DFT results

1. Ag4Al (space group R-3m): PBEsol C33 189.8 GPa, C44 31.39 GPa, Hill-averaged Poisson ratio 0.364, polycrystalline P-wave velocity 4.159 km/s, aggregate shear-wave velocity VS 1.922 km/s, Debye temperature from elastic constants 253.5 K
2. Fe2RuMn3Ni2 (space group R3m): PBEsol (remark: doubtful) enthalpy of formation 0.08 eV/atom
3. MnCo3 (space group P63/mmc), under biaxial strain of +2% in the (0001) plane, other dimensions fixed: r²SCAN-L net magnetic moment μ 0.71 μ_B/atom [lab value: unstrained Co0.75Mn0.25 (alloy, Fm-3m): saturation moment per atom 0.5 μB (magnetisation)]
4. MgTi3Ru4 (space group R-3m), -1% (0001) biaxial strain: PET-OMat-S (machine-learned potential) volume 14.5 Å3/atom
5. CSe2 (space group Pbcn): r²SCAN+D3(BJ) theoretical bandgap energy 2.29 eV
6. CaCuO2 (space group P21/m), at p = 2 GPa: SCAN electronic DOS in a window of about ±0.2 eV centered on the Fermi energy 0.227 states/eV per atom
7. Ge3Si3N8 (space group R3): PBEsol volume 10.5 Å3/atom
8. Mn3Co5Pt2 (space group P3m1): MS-B86bl theoretical bandgap energy 0.00 eV
9. GeAsSe (space group Pnna), +0.75% biaxial strain in the (001) plane: CAM-B3LYP theoretical bandgap energy 5.03 eV
10. Sc4ZrAu (space group P4/mmm): r²SCAN+SOC volume 23.0 Å3/atom
11. C14H16Cl2N2O6 (space group P-1), -1.2% biaxial strain in the (100) plane: HSE06+D3(BJ) (remark: doubtful) hole effective mass mh* harmonically averaged over directions 4.584 m_0
12. KLiSeO4 (space group Imm2), ordered Imm2 structure: HSE06 (remark: doubtful: a missing or small moment may come from starting with too little spin, or none) theoretical bandgap energy 0.00 eV
13. Ba2Mg4GaSn3 (space group P-4m2): PBEsol+D3(BJ) (remark: doubtful: it includes the strain energy of another functional's geometry) enthalpy of formation -0.50 eV/atom
14. VGaO3 (space group P63/mmc): v2-sregTM electronic DOS in a window of about ±0.2 eV centered on the Fermi energy 0.949 states/eV per atom, spin polarization near EF 100 %, maximum spin magnetic moment on a single atom 1.873 μB
15. K2HfBr5I (space group I4mm): rev-vdW-DF2 (remark: doubtful) hole effective mass mh* harmonically averaged over directions 0.879 m_0
16. In2SnP (space group P63/mmc): LDA electronic DOS in a window of about ±0.2 eV centered on the Fermi energy 0.401 states/eV per atom
17. TiAg2Al5 (space group I4/mmm): r²SCAN enthalpy of formation -0.21 eV/atom
18. Mg3Pd4In2 (space group P-3m1): r²SCAN B0 105 GPa
19. TiNiCu4Al2 (space group Pmmm), +2% (010) biaxial strain: HSE06 electronic DOS in a window of about ±0.2 eV centered on the Fermi energy 0.412 states/eV per atom
20. In4AlP4Sb (space group Imm2): SevenNet-l3i5 (machine-learned potential) VRH shear modulus G 29.48 GPa, E_Hill 75.81 GPa, Hill-averaged Poisson ratio 0.286, estimated Vickers hardness (empirical correlation) 4.451 GPa, polycrystalline P-wave velocity 4.676 km/s, aggregate shear-wave velocity VS 2.560 km/s
21. C3H12AlN (space group R3m): MVS theoretical min. direct gap 6.338 eV
22. Sc2MnNi (space group P4/mmm): PET-OMat-S (machine-learned potential) VRH shear modulus G 41.04 GPa, E_Hill 104.7 GPa, C11 123.0 GPa, C12 49.52 GPa, C13 61.60 GPa, C33 109.4 GPa
23. AgAuS (space group C2/c): r²SCAN50 (remark: doubtful: it includes the strain energy of another functional's geometry) total-energy difference E − E(ordered P21/m) 11.74 meV/atom
24. NbFeAs (space group P-62m): LDA (remark: not the ground state) volume 13.4 Å3/atom